hybrid DFT (HSE06) gives Pb$_{2}$Se$_{4}$SnZn (P2/m) a heat of formation of -0.5 eV per atom.
hybrid DFT (HSE06) gives Cl$_{2}$IMg$_{3}$N (Pm) a m$_{e}$* of 0.32 mₑ.
SevenNet-l3i5+D3(BJ) (machine-learned potential) predicts that GaLaO$_{2}$S (P4mm) has a volume per atom of 17 Å³/atom.
GW (G₀W₀@r2SCAN) predicts that BGaP$_{2}$ (R3m) (+3% biaxial strain parallel to (0001)) has a computed energy gap of 1.6 eV.
DFT (r2SCAN) gives BiIn$_{4}$Sb$_{3}$ (P-43m) (+1.6% [001] uniaxial strain) a lowest zone-center optical phonon frequency (negative if imaginary) of 33.85 cm^-1.
vdW-DF3-opt1 predicts that Nb5Ni (Cmmm) (at 5 GPa) has a volume per atom of 16 Å³/atom. Experiment gives Nb5Ni (Fd-3m) at ambient pressure a volume of 16.44 Å³/atom (diffraction).
DFT (r2SCAN) gives BaSn$_{2}$ (P-3m1) a volume per atom of 36 Å³/atom. In experiments on it, the volume is 34.65 Å³/atom (293 K, diffraction).
DFT (LDA) gives CaScZn$_{4}$ (Pmmm) an electronic density of states near the Fermi level (within about 0.2 eV) of 0.560 states/eV per atom.
PET-OMat-S (machine-learned potential) predicts that B$_{5}$N$_{4}$Sb (Imm2) (at the lattice parameters of B$_{5}$N$_{4}$As) has a lowest zone-center optical phonon frequency (negative if imaginary) of 161.9 cm^-1.
SevenNet-l3i5 (machine-learned potential) gives AsCa$_{2}$Pd$_{3}$ (R-3m) a volume per atom of 19 Å³/atom.
hybrid DFT (HSE06) gives In4N3P (Cm) a heat of formation of 0.1 eV per atom.
PET-OMat-S (machine-learned potential) gives ScAl5N6 (P-4m2) a bulk modulus B of 178 GPa.